DFT-LDA gives Cs2PbCl4Br2 [I4/mmm] a calculated min. direct gap of 0.431 eV.

HSE06 hybrid DFT predicts that NaAgTe [F-43m] has a calculated min. direct gap of 1.421 eV.

DFT (PBEsol) predicts that Sr3PbSe4 [P4/mmm] has a calculated min. direct gap of 1.191 eV.

DD-RSH-CAM predicts that monoclinic SeO2 [C2/c] has a calculated min. direct gap of 5.348 eV.

HSE06 hybrid DFT gives Sr2STe [R3m] (on the lattice of Ba2STe) a calculated min. direct gap of 2.438 eV.

HSEsol gives rhombohedral Na2PtI6 [R-3] (uniaxially strained by -3% along [11-20]) a calculated min. direct gap of 2.015 eV.

DD-r²SCANH predicts that rhombohedral BeCd4SSe4 [R3m] has a calculated min. direct gap of 2.196 eV.

TASK gives rhombohedral Sb2Se2Te [R3m] (uniaxially strained by +1% along [0001]) a calculated min. direct gap of 0.604 eV.

As measured, In0.25Ga0.75As (alloy, F-43m) has a band gap of 1.18 eV (film, strained on GaAs, optical measurement). HSE12s predicts that tetragonal InGa3As4 [P-4m2] has a calculated min. direct gap of 1.069 eV.

MS0 predicts that tetragonal HfTiN2S [I4mm] (+0.5% biaxial strain parallel to (001)) has a calculated min. direct gap of 1.155 eV.

HSE06 hybrid DFT predicts that orthorhombic BaZnO2 [Cmcm] has a calculated min. direct gap of 3.850 eV.

Experiment gives Ba2BiTaO6 (R-3) a band gap of 3.2 eV (film, 40 nm, optical absorption). evGW@r²SCAN gives cubic Ba2BiTaO6 [Fm-3m] a calculated min. direct gap of 4.367 eV.